Calculated properties

Crystal	Space group	System	Functional	Remark	Result	experiment
ScAlO3	P3m1	-	LDA	-	theoretical electronic band gap 3.49 eV	-
CuPt-ordered In0.5Ga0.5Sb	R3m	(11-20) facet, slab thickness = 4.5 Å	HSE	-	E_vac − E_VBM 5.24 eV	-
SnHfS2Se2	Pm	-	SevenNet-0+D3(BJ) (machine-learned potential)	-	bulk modulus K 37 GPa	-
HfSSe	-	sheet	revTPSS	doubtful	conduction band minimum below the vacuum level 5.05 eV	-
VHfS4	P2/m	two-dimensional structure, 2-layer-thick film	PBE+D3(BJ)	-	density of electronic states g(E) within roughly 0.2 eV on either side of the Fermi level 0.457 states/eV per atom; spin polarization ratio near the Fermi energy 91.47 %; largest atomic spin magnetic moment 1.022 μ_B	-
NiSi2	Fm-3m	(111) surface, 12.4 Å film	GGA-PBEsol	-	⟨dNN⟩ 2.316 Å; vertical distance between the film's topmost and bottommost nuclei 10.70 Å; minimum interatomic distance 2.297 Å	-
GaCsS2-mC16	-	(001) facet, slab thickness = 5.5 Å	HSE06@PBE	-	E_vac − E_VBM 5.58 eV	-
Ru2Mg3	P4132	(001) facet, slab thickness = 6.9 Å	GGA-PBEsol	-	density of electronic states g(E) within roughly 0.2 eV on either side of the Fermi level 0.503 states/eV per atom	-
AlNb2C MAX phase	P63/mmc	(11-20) facet, slab thickness = 7.8 Å	GGA-PBE	-	work function φ 3.56 eV	-
CSi3	P3m1	neutral Si vacancy (next to 3 C), cell size N_atoms = 36	GFN1-xTB (tight binding)	-	density of electronic states g(E) within roughly 0.4 eV on either side of the Fermi level 0.149 states/eV per atom	-
Zn3Li	P63/mmc	Ag dopant on a Zn site, 5.56% Ag doping	GGA-PBEsol	doubtful: the k-mesh, or the interpolation on it, may be too coarse	density of electronic states g(E) within roughly 0.4 eV on either side of the Fermi level 0.230 states/eV per atom	-
ordered TaAs0.5P0.5	-	(11-20) surface slab, ~10 Å thick, outermost As replaced by Bi	GGA-PBEsol	-	⟨dNN⟩ 2.528 Å; thickness d from the bottommost to the topmost atom 9.940 Å; shortest interatomic distance between a substituted site and the remainder of the film 2.935 Å	-
wurtzite AlN	P63mc	neutral N vacancy, 36-atom supercell, Al-rich conditions	GGA-PBE	-	ΔEf 3.10 eV	-
Cu2Zn3Sr	P6/mmm	-	PW91	doubtful: it includes the strain energy of another functional's geometry	excess enthalpy over a mechanical mixture of P6/mmm SrCu5 and P6/mmm SrZn5 -29.54 meV atom⁻¹	-
TcReAg2O8	I-4	-	PW91	-	mean atomic volume 14.1 Å³/atom	-
ordered GaP0.5As0.5	P3m1	-	GGA-PBEsol	-	unit-cell parameter a 3.909 Å; cell parameter along the c axis 12.89 Å; crystallographic density Dx 4.775 g/cm3; ⟨dNN⟩ 2.387 Å; minimum interatomic distance 2.362 Å	-
ScBN2	C2/m	(001) facet, slab thickness = 14.6 Å	GGA-PBE	-	work function φ 4.30 eV	-
W4S7Te	P3m1	P substituting for S (site 2 of 7), 1 in 21	PBE+D3(BJ)	-	unit-cell parameter a 3.201 Å; cell parameter along the c axis 24.34 Å; avg. dopant–NN distance (3 neighbors) 2.429 Å; per-atom volume change ΔV/V0 -0.867 %	-
rhombohedral MoS2	-	two-dimensional structure, 3-layer-thick film	LDA	-	direction-averaged hole mass mh (harmonic mean) 0.811 m_0	-
SnSeS	-	two-dimensional structure	GGA-PBE	doubtful	conduction band minimum below the vacuum level 5.18 eV	-
LaAg2	Imma	(110) surface, 10.0 Å film	GGA-PBE	-	density of electronic states g(E) within roughly 0.2 eV on either side of the Fermi level 0.876 states/eV per atom	-
Li2CoTiO4	C2/m	-	r²SCAN	-	largest atomic spin magnetic moment 2.554 μ_B	-
HgPdRbCsI6	I-4m2	-	GGA-PBE	-	mean atomic volume 44.2 Å³/atom	-
cotunnite (PbCl2)	Pnma	(010) surface, 9.0 Å film	GGA-PBE	-	E_vac − E_VBM 6.99 eV	-
InHf2C MAX phase	-	neutral C self-interstitial, 32-site supercell, all Δμ = 0 relative to the elemental phases	MACE-MPA-0 (machine-learned potential)	-	ΔEf 1.75 eV	-
AlGa2PAs2	Imm2	(010) facet, slab thickness = 4.0 Å	GGA-PBEsol	-	conduction band minimum below the vacuum level 3.61 eV	-
zinc blende GeC	-	-	GGA-PBE	-	εs 11.2	-
ordered GaSe0.5S0.5	-	two-dimensional structure	HSE	doubtful	conduction band minimum below the vacuum level 3.69 eV	-
ordered SnS1.5Se0.5	P3m1	neutral H interstitial defect, 24-site supercell, all Δμ = 0 relative to the elemental phases	LDA	-	ΔEf 0.26 eV	-
AuBe5-type Ni5Zr	F-43m	Ag dopant on a Ni site (16-fold site), 5% Ag doping	GGA-PBEsol	-	largest atomic spin magnetic moment 0.089 μ_B	-
CuCsO	Cmcm	-	PET-OMat-S (machine-learned potential)	-	mean atomic volume 26.8 Å³/atom	volume = 25.60 Å³/atom (diffraction)
face-centered cubic Cu	-	(110) facet, slab thickness = 3.9 Å	PET-OMat-S (machine-learned potential)	-	specific surface energy 1.73 J m-2	Cu (Fm-3m): mean surface energy = 1.65 J/m² (solid-vapour)